First-principles data

| Formula | Space group | Method | Volume [Å³ per atom] | experimental value |
|---|---|---|---|---|
| BaNa3Si3 | P63/m | r2SCAN meta-GGA | 29 | - |
| CoNi14V | Amm2 | r2SCAN meta-GGA | 11 | - |
| CoY | Pnma | r2SCAN meta-GGA | 21 | - |
| C9H10Cl2N2 | P-1 | r2SCAN+rVV10 | 10 | volume 10.64 Å³/atom (295 K, diffraction) |